DFT results

Q: What does DFT-r2SCAN give for cubic HgTe [F-43m, cubic]?
A: The atomic volume is 35.6 A^3/atom.
Experiment gives HgTe (F-43m) a volume of 33.85 Å³/atom (diffraction).

Task: estimate the PET-OMat-S (machine-learned potential) result for NiCuSn [P3m1, trigonal].
Answer: atomic volume 16.0 A^3/atom

Task: estimate the DFT-PBE result for TaWNb2 [F-43m, cubic].
Answer: atomic volume 17.5 A^3/atom

Q: What does LAK give for Cs2NiF6 [Fm-3m]?
A: The atomic volume is 19.2 A^3/atom.

Q: What does PET-OMAD-S (machine-learned potential) give for rocksalt ScSe [Fm-3m, cubic]?
A: The atomic volume is 19.6 A^3/atom.
As measured, it has a volume of 20.09 Å³/atom (diffraction).

Task: estimate the DFT-r2SCAN result for wurtzite MgSe [P63mc].
Answer: atomic volume 26.2 A^3/atom

Task: estimate the MACE-MPA-0 (machine-learned potential) result for SrCu2P2 [I4/mmm, tetragonal].
Answer: atomic volume 16.9 A^3/atom

Q: What does DFT-PBEsol give for cadmium thiogallate (CdGa2S4)?
A: The atomic volume is 22.1 A^3/atom.
Experiment gives it a volume of 22.37 Å³/atom (diffraction).

Task: estimate the DFT-PBE result for TiRhNiAl [P4mm, tetragonal].
Answer: atomic volume 13.7 A^3/atom

Task: estimate the PET-OMat-S (machine-learned potential) result for In2AlP2As [I-4m2, tetragonal].
Answer: atomic volume 25.3 A^3/atom

Task: estimate the DFT (LDA) result for antifluorite Rb2S [Fm-3m, cubic] (at p = 4 GPa).
Answer: atomic volume 31.0 A^3/atom
When Rb2S (Fm-3m) at ambient pressure is measured, the volume is 37.31 Å³/atom (diffraction).

Task: estimate the r2SCAN+rVV10 result for SiC [P-6m2] (-1.5% biaxial strain in the (0001) plane).
Answer: atomic volume 13.6 A^3/atom
In experiments on unstrained SiC (R3m), the volume is 10.34 Å³/atom (diffraction).